Calculated properties

ZnO (F-43m), at 10 GPa
functional: WC
CBM effective mass: 0.13 m0
experiment: ZnO (P63mc) at ambient pressure: electron mass = 0.28 m_e (density-of-states)

sphalerite-type CdTe, [110] axis strained uniaxially by +1.6%
functional: r²SCAN+D3(BJ)
calculated band gap: 1.15 eV
experiment: unstrained CdTe (F-43m): band gap = 1.45 eV (bulk)

cubic BaSnO3 (Pm-3m), under 10 GPa
functional: PBEsol
remark: without LO-TO splitting
ω_max(Γ): 697 cm^-1
experiment: BaSnO3 (cubic perovskite, Pm-3m): highest zone-centre phonon = 723 cm⁻¹ (single crystal, LO3 mode, flux-grown, far-IR spectroscopy)

A15 W3Si
functional: PBEsol
crystallographic density Dx: 16.32 g/cm^3
average nearest-neighbor distance ⟨dNN⟩: 2.524 Å
a-axis length: 4.904 Å
mean distance between the tungsten site and the 14 closest atoms: 2.850 Å
experiment: density = 16.2 g/cm³ (X-ray), a = 4.91 Å (A15)

WMoC (R3m)
functional: PBEsol
lowest zone-center optical phonon frequency (negative if imaginary): 146.0 cm^-1
e-ph resistivity at 300 K (I ∥ ab): 10.73 uOhm cm
ρph(300 K) along c: 16.34 uOhm cm
electron-phonon interaction constant lambda: 0.446
300 K electron mean free path: 7.093 nm

TiAu2Al (Fm-3m)
functional: PBEsol
average DOS within approximately ±0.2 eV of the Fermi level: 0.567 states/eV per atom
Fermi-surface average of vF: 4.320 10⁵ m/s
VRH shear modulus G: 30.07 GPa
VRH Young's modulus: 84.81 GPa
single-crystal elastic constant C11: 167.3 GPa
single-crystal elastic constant C12: 152.6 GPa

omeiite (OsAs2) (Pnnm)
functional: GLLB-SC
remark: doubtful
hole effective mass (harmonic mean over directions): 1.620 m0

MgHgS2 (P-4m2), (001)-plane biaxial strain: +1%
functional: PBEsol
a-axis length: 4.153 Å
unit-cell parameter c: 5.561 Å
crystallographic density Dx: 5.004 g/cm^3
average nearest-neighbor distance ⟨dNN⟩: 2.476 Å
shortest center-to-vertex distance in the S coordination polyhedron: 2.452 Å
longest S–neighbour distance in the first coordination sphere: 2.548 Å

SrAg3 (Pm-3m)
functional: PBEsol
incompressibility: 53 GPa

AlB2-type YB2 (P6/mmm)
functional: PBEsol
mean atomic volume: 11.8 Å³ per atom
experiment: volume = 11.98 Å³/atom (diffraction)

CoCuGa2 (Fm-3m)
functional: PBEsol
average DOS within approximately ±0.2 eV of the Fermi level: 0.521 states/eV per atom
Fermi-surface average of vF: 5.708 10⁵ m/s
VRH shear modulus G: 40.22 GPa
VRH Young's modulus: 111.4 GPa
single-crystal elastic constant C11: 176.4 GPa
single-crystal elastic constant C12: 154.4 GPa

face-centered tetragonal In
functional: PBE
average DOS within approximately ±0.2 eV of the Fermi level: 0.470 states/eV per atom
Fermi-surface average of vF: 14.32 10⁵ m/s
direction-averaged ωp: 10.03 eV
Drude plasma frequency for light polarized in the basal plane: 10.11 eV
free-carrier plasma energy in the c direction: 9.858 eV
direction-averaged ρλ: 7.548 10⁻¹⁶ Ω m²
experiment: plasma energy = 10.9 eV (unrestricted Drude plus two-Lorentz fit)